## cubic double perovskite barium zinc tungstate
DFT (r2SCAN) results
unit-cell edge length a: 8.138 Å
measured: a = 8.116 Å

## GeN₂Zr₃ [P6₃/mmc, No. 194], hafnium on the zirconium site (3-fold site), 1/18 substitution
DFT (r2SCAN) results
unit-cell edge length a: 3.233 Å
c-axis length: 19.18 Å
average bond length at the dopant site (3 nearest neighbors): 2.243 Å
relative change in volume per atom: -0.240 %

## InO₆Sc₃ [R-3, No. 148], lead on the scandium site (site 1 of 2), 1/12 substitution
DFT (r2SCAN) results
unit-cell edge length a: 5.478 Å
c-axis length: 15.18 Å
average bond length at the dopant site (6 nearest neighbors): 2.307 Å
relative change in volume per atom: 2.732 %

## RhRu₃ [P6₃/mmc, No. 194], manganese on the ruthenium site, 1/18 substitution
DFT (r2SCAN) results
unit-cell edge length a: 5.403 Å
c-axis length: 4.280 Å
average bond length at the dopant site (12 nearest neighbors): 2.679 Å
relative change in volume per atom: -0.018 %

## ordered In₀.₂₅Ga₀.₇₅P₀.₅Sb₀.₅ [P-4m2, No. 115], germanium on the gallium site (next to 4 Sb), 1/12 substitution
DFT (r2SCAN) results
unit-cell edge length a: 4.195 Å
c-axis length: 11.81 Å
average bond length at the dopant site (4 nearest neighbors): 2.660 Å
relative change in volume per atom: 0.863 %

## AuSn [P4/mmm, No. 123]
DFT (r2SCAN) results
unit-cell edge length a: 3.569 Å
c-axis length: 3.430 Å
mass per unit volume: 12.00 g/cm^3
mean NN distance: 3.051 Å
shortest interatomic distance d_min: 3.051 Å
measured: AuSn (δ, NiAs type, P63/mmc): density = 11.74 g/cm³

## Hf₄Mo₃ [C2/m, No. 12]
DFT (r2SCAN) results
unit-cell edge length a: 8.039 Å
lattice parameter b: 4.606 Å
c-axis length: 7.600 Å
mass per unit volume: 12.63 g/cm^3
mean NN distance: 2.811 Å
average distance from Hf to its 8 nearest neighbors: 2.915 Å

## sodium triniobate [Pmmn, No. 59], tantalum on the niobium site (4-fold site), 1/12 substitution
hybrid DFT (HSE06) results
unit-cell edge length a: 3.776 Å
lattice parameter b: 8.793 Å
c-axis length: 10.31 Å
average bond length at the dopant site (4 nearest neighbors): 1.896 Å
relative change in volume per atom: 0.043 %

## GaIr₆Ru [P4/mmm, No. 123], silver on the ruthenium site, 1/4 substitution
DFT-PBEsol results
unit-cell edge length a: 3.829 Å
c-axis length: 7.667 Å
average bond length at the dopant site (12 nearest neighbors): 2.738 Å
relative change in volume per atom: 0.663 %

## Ge₂Hf₂Ru [P4/mbm, No. 127]
DFT (r2SCAN) results
unit-cell edge length a: 6.419 Å
c-axis length: 4.129 Å

## In₇Ir₃ [Im-3m, No. 229], copper on the iridium site, 1/12 substitution
DFT (r2SCAN) results
remark: doubtful: the k-mesh, or the interpolation on it, may be too coarse
unit-cell edge length a: 9.447 Å
average bond length at the dopant site (9 nearest neighbors): 2.795 Å
relative change in volume per atom: -0.560 %

## TaRuRhGe [I-4m2]
DFT (r2SCAN) results
unit-cell edge length a: 4.010 Å
c-axis length: 7.310 Å
mass per unit volume: 12.93 g/cm^3
mean NN distance: 2.713 Å
shortest interatomic distance d_min: 2.713 Å

## neptunium monotelluride [Fm-3m, No. 225], iodine on the tellurium site, 1/16 substitution
DFT-PBEsol results
unit-cell edge length a: 6.097 Å
average bond length at the dopant site (6 nearest neighbors): 3.063 Å
relative change in volume per atom: -0.086 %

## ordered In₀.₃₇₅Ga₀.₆₂₅P [Pmm2, No. 25]
DFT-PBEsol results
unit-cell edge length a: 3.951 Å
lattice parameter b: 7.908 Å
c-axis length: 11.24 Å

## Ag₂GeIn₂Se₆ [Cc, No. 9], bismuth on the germanium site, 1/4 substitution
DFT (r2SCAN) results
unit-cell edge length a: 12.95 Å
lattice parameter b: 7.676 Å
c-axis length: 12.88 Å
average bond length at the dopant site (4 nearest neighbors): 2.662 Å
relative change in volume per atom: 2.247 %

## Pt₂Se₆Sn [P-31m, No. 162]
HSE06+D3 results
unit-cell edge length a: 6.439 Å
c-axis length: 6.041 Å
mass per unit volume: 7.523 g/cm^3
mean NN distance: 2.520 Å
average layer spacing d_avg: 6.041 Å